r²SCAN+rVV10 gives UO2(H2PO2)2·H2O in P21/c a highest phonon frequency of 3573 cm-1, a highest longitudinal phonon frequency at gamma of 3573 cm-1, a mean phonon frequency of 819 cm-1, a Debye temperature of the mean phonon frequency of 1572 K, a widest phonon gap of 917 cm-1 and a zero point energy of 152.4 meV/atom.
DFT (r2SCAN) predicts that AgBiOTe in P4/nmm has a highest phonon frequency of 449 cm-1, a highest longitudinal phonon frequency at gamma of 447 cm-1, a mean phonon frequency of 139 cm-1, a Debye temperature of the mean phonon frequency of 267 K, a widest phonon gap of 42 cm-1 and a zero point energy of 25.9 meV/atom.
r²SCAN+U predicts that MnZnMg2O4 in I-42m has a highest phonon frequency of 644 cm-1, a highest longitudinal phonon frequency at gamma of 635 cm-1, a mean phonon frequency of 357 cm-1, a Debye temperature of the mean phonon frequency of 685 K, a widest phonon gap of 25 cm-1 and a zero point energy of 66.4 meV/atom.
DFT (r2SCAN) predicts that ZnCu2SiTe2Se2 in Fmm2 has a highest phonon frequency of 381 cm-1, a highest longitudinal phonon frequency at gamma of 381 cm-1, a mean phonon frequency of 157 cm-1, a Debye temperature of the mean phonon frequency of 301 K, a widest phonon gap of 142 cm-1 and a zero point energy of 29.2 meV/atom.
DFT (r2SCAN) predicts that NiK2P2 in Cmcm has a highest phonon frequency of 504 cm-1, a mean phonon frequency of 179 cm-1, a Debye temperature of the mean phonon frequency of 343 K, a widest phonon gap of 115 cm-1, a zero point energy of 33.2 meV/atom and an isochoric specific heat at 298 K of 0.579 J/(g K).
r²SCAN+rVV10 predicts that Fe2BaSe3 in Pm has a highest phonon frequency of 302 cm-1, a highest longitudinal phonon frequency at gamma of 302 cm-1, a mean phonon frequency of 144 cm-1, a Debye temperature of the mean phonon frequency of 277 K, a widest phonon gap of 12 cm-1 and a zero point energy of 26.8 meV/atom. Measurements on Fe2BaSe3 (Pnma) find a Debye temperature of 183 K (polycrystal, calorimetric, T^3 term of a T^3 + T^5 fit to low-temperature heat capacity).
r²SCAN+U gives SnFeF6 in P-1 a highest phonon frequency of 635 cm-1, a highest longitudinal phonon frequency at gamma of 635 cm-1, a mean phonon frequency of 276 cm-1, a Debye temperature of the mean phonon frequency of 529 K, a widest phonon gap of 0 cm-1 and a zero point energy of 51.3 meV/atom.
r²SCAN+rVV10 predicts that In4S3 in Pnnm has a highest phonon frequency of 311 cm-1, a mean phonon frequency of 148 cm-1, a Debye temperature of the mean phonon frequency of 283 K, a widest phonon gap of 19 cm-1, a zero point energy of 27.5 meV/atom and an isochoric specific heat at 298 K of 0.297 J/(g K).
r²SCAN+U predicts that Mn3LaBa4O12 in R-3m (remark: may be too low, without LO-TO splitting) has a highest phonon frequency of 743 cm-1.
r²SCAN+rVV10 predicts that PuF5 in I4/m has a highest phonon frequency of 622 cm-1, a highest longitudinal phonon frequency at gamma of 621 cm-1, a mean phonon frequency of 251 cm-1, a Debye temperature of the mean phonon frequency of 482 K, a widest phonon gap of 170 cm-1 and a zero point energy of 46.7 meV/atom.
DFT (r2SCAN) predicts that AlInO3 in R-3 has a highest phonon frequency of 748 cm-1, a highest longitudinal phonon frequency at gamma of 748 cm-1, a mean phonon frequency of 404 cm-1, a Debye temperature of the mean phonon frequency of 775 K, a widest phonon gap of 0 cm-1 and a zero point energy of 75.1 meV/atom.
DFT (r2SCAN) predicts that SnPdS in Pca21 (remark: may be too low, without LO-TO splitting) has a highest phonon frequency of 321 cm-1.
DFT (r2SCAN) gives BaS2C2N2 in C2/c a highest phonon frequency of 2130 cm-1, a highest longitudinal phonon frequency at gamma of 2130 cm-1, a mean phonon frequency of 441 cm-1, a Debye temperature of the mean phonon frequency of 847 K, a widest phonon gap of 1277 cm-1 and a zero point energy of 82.1 meV/atom.
r²SCAN+U predicts that CrLaO3 in Pnma has a highest phonon frequency of 732 cm-1, a mean phonon frequency of 340 cm-1, a Debye temperature of the mean phonon frequency of 651 K, a widest phonon gap of 89 cm-1, a zero point energy of 63.1 meV/atom and an isochoric specific heat at 298 K of 0.409 J/(g K).
DFT (r2SCAN) predicts that Cu2SO4 in C2/c has a highest phonon frequency of 1145 cm-1, a highest longitudinal phonon frequency at gamma of 1145 cm-1, a mean phonon frequency of 423 cm-1, a Debye temperature of the mean phonon frequency of 812 K, a widest phonon gap of 286 cm-1 and a zero point energy of 78.7 meV/atom.
DFT (r2SCAN) predicts that Y2Si(PO4)2(P2O7) in P21212 has a highest phonon frequency of 1321 cm-1 and a highest longitudinal phonon frequency at gamma of 1319 cm-1.
DFT (r2SCAN) gives CuVF6 in I4/mmm (remark: has imaginary modes; may be too low, without LO-TO splitting) a highest phonon frequency of 727 cm-1.
DFT (r2SCAN) gives Al5P3Se3 in Pmm2 a highest phonon frequency of 487 cm-1, a highest longitudinal phonon frequency at gamma of 486 cm-1, a mean phonon frequency of 264 cm-1, a Debye temperature of the mean phonon frequency of 506 K, a widest phonon gap of 0 cm-1 and a zero point energy of 49.1 meV/atom.
DFT (r2SCAN) predicts that Al2Ga2La in I4/mmm has a highest phonon frequency of 284 cm-1, a mean phonon frequency of 169 cm-1, a Debye temperature of the mean phonon frequency of 325 K, a widest phonon gap of 0 cm-1, a zero point energy of 31.5 meV/atom and an isochoric specific heat at 298 K of 0.352 J/(g K).
DFT (r2SCAN) gives Ir2HfBa3O9 in P63/mmc (remark: may be too low, without LO-TO splitting) a highest phonon frequency of 800 cm-1.
r²SCAN+U gives Ba2MnTeO6 in Fm-3m a highest phonon frequency of 687 cm-1, a highest longitudinal phonon frequency at gamma of 667 cm-1, a mean phonon frequency of 299 cm-1, a Debye temperature of the mean phonon frequency of 573 K, a widest phonon gap of 65 cm-1 and a zero point energy of 55.6 meV/atom.
DFT (r2SCAN) gives RhBaTeO6 in P312 a highest phonon frequency of 698 cm-1, a mean phonon frequency of 364 cm-1, a Debye temperature of the mean phonon frequency of 698 K, a widest phonon gap of 85 cm-1, a zero point energy of 67.7 meV/atom and an isochoric specific heat at 298 K of 0.364 J/(g K).
DFT (r2SCAN) gives YBO3 in Cmcm a highest phonon frequency of 1207 cm-1, a mean phonon frequency of 514 cm-1, a Debye temperature of the mean phonon frequency of 986 K, a widest phonon gap of 51 cm-1, a zero point energy of 95.6 meV/atom and an isochoric specific heat at 298 K of 0.528 J/(g K).
r²SCAN+U gives Cr2La2BaO7 in I4/mmm a highest phonon frequency of 733 cm-1, a highest longitudinal phonon frequency at gamma of 666 cm-1, a mean phonon frequency of 312 cm-1, a Debye temperature of the mean phonon frequency of 599 K, a widest phonon gap of 0 cm-1 and a zero point energy of 58.1 meV/atom.